Computed values

β-WB (Cmcm)
functional: hybrid DFT (HSE06)
density of states within about 0.2 eV of the Fermi level: 0.315 states/eV per atom
mean Fermi velocity: 8.052 10⁵ m/s

Cs2NaSbBr6 (Fm-3m)
functional: hybrid DFT (HSE06)
density: 3.942 g/cm³
mean distance to the nearest neighbour: 3.055 Å
lattice constant a: 11.45 Å
mean distance from the Sb site to its 6 nearest neighbours: 2.789 Å

As1 Hf1 P1 Ti1 (P63mc)
functional: PET-OMat-S (machine-learned potential)
lowest optical phonon at the zone centre (negative if imaginary): 83.13 cm⁻¹

Fe3 Si2 W1 (P4/mmm), uniaxial strain ∥ [100]: +1.5%
functional: DFT (PBEsol)
volume: 11.1 Å³ per atom

γ′-TiCo3, (001)-plane biaxial strain: +0.75%
functional: DFT (r2SCAN)
remark: doubtful
volume: 11.6 Å³ per atom
experiment: unstrained TiCo3 (Pm-3m): volume 11.80 Å³/atom (diffraction)

Ag2 Sc1 Sr1 (P4/mmm)
functional: PET-OMAD-S (machine-learned potential)
elastic constant C44: 23.41 GPa
Poisson's ratio (Hill average): 0.294
longitudinal speed of sound in a polycrystal: 3.619 km/s
transverse speed of sound in a polycrystal: 1.954 km/s
elastic Debye temperature: 227.3 K

C1 O1 Zr2 (R-3m), uniaxial strain ∥ [0001]: -0.5%
functional: DFT (r2SCAN)
resistivity from phonons at 300 K (in the basal plane): 12.99 μΩ cm
resistivity from phonons at 300 K (along c): 42.36 μΩ cm
electron-phonon coupling constant λ: 0.478
electrons' mean free path at 300 K: 7.522 nm

ordered CdS0.8Te0.2 (R3m)
functional: r²SCAN+D4
remark: doubtful: it includes the strain energy of another functional's geometry
formation energy: -0.74 eV per atom